Simulation summary

[HSE06 hybrid DFT] N-niobia (C2/m), +3% biaxial strain parallel to (100): mean atomic volume = 14.4 Å3/atom; vs experiment: unstrained Nb2O5 (C2/c): volume 11.91 Å³/atom (diffraction)